lead(IV) oxide (Pnma), uniaxial strain ∥ [010]: +3% by DFT-r2SCAN -> volume 14 Å³ per atom [expt.: unstrained PbO2 (P42/mnm): volume = 13.88 Å³/atom (diffraction)]